Computed values

crystal & space group & case & experimental value & theory & calculated E$_g$^dir [eV] \\
\hline
HfSiO$_4$ & Fmmm, orthorhombic & (100) plane strained biaxially by +1.2% & - & LDA & 4.296 \\
W$_2$Se$_3$S & Cm, monoclinic & (001) plane strained biaxially by +2.4% & - & rev-vdW-DF2 & 1.350 \\
tetragonal BaTiO3 & P4mm & at 2.5 GPa & BaTiO3 (P4mm) at ambient pressure: smallest direct gap 3.05 eV (298 K, optical absorption) & PBE & 2.279 \\
LaAlO3 & R3 & - & LaAlO3 (perovskite, R-3c): band gap 5.6 eV & PBEsol & 4.170 \\
wurtzite LiBr & - & - & LiBr (NaCl structure, Fm-3m): band gap 7.95 eV & GLLB-SC & 8.523 \\
SiGe & Cm, monoclinic & (001) plane strained biaxially by +1.6% & - & HSE06@PBE & 1.032 \\
Ag2HgSnSe4 & I-42m & - & - & HSE06 & 0.332 \\
ScNbO$_4$ & P$\bar{4}$m2, tetragonal & pressurized to 9 GPa & ScNbO4 (monoclinic wolframite-type, P2/c) at ambient pressure: band gap 4.8 eV (powder, UV-vis diffuse reflectance) & LDA & 2.151 \\
SrZrO$_3$ & Imma, orthorhombic & - & - & PBEsol & 3.602 \\
SbI3 & R-3 & on the lattice of AsI3 & unstrained SbI3 (R-3): band gap 2.3 eV & HSE06@PBE & 2.648 \\
InGa2B2P5 & I-4m2 & - & - & PBE+D3(BJ) & 0.427 \\
LuZn3PAs2 & P-6m2 & -0.5% uniaxial strain along [0001] & - & PBE0@PBE & 2.364 \\
wurtzite ZnO & P6$_3$mc, hexagonal & under uniaxial strain of +3% in the [0001] direction & unstrained ZnO (wurtzite, P63mc): band gap 3.35 eV (300 K, direct) & r2SCAN & 1.194 \\
SnGeSeTe & - & nanosheet & - & HSE06@PBE & 0.960 \\
Ge4SSe3 & Pm & -0.8% biaxial strain in the (001) plane & - & HSE06@PBE & 1.452 \\
wurtzite AlAs & P6$_3$mc, hexagonal & under uniaxial strain of -0.75% in the [1$\bar{1}$00] direction & unstrained AlAs (F-43m): smallest direct gap 3.13 eV (Gamma-Gamma) & GW (G0W0@PBEsol) & 2.608 \\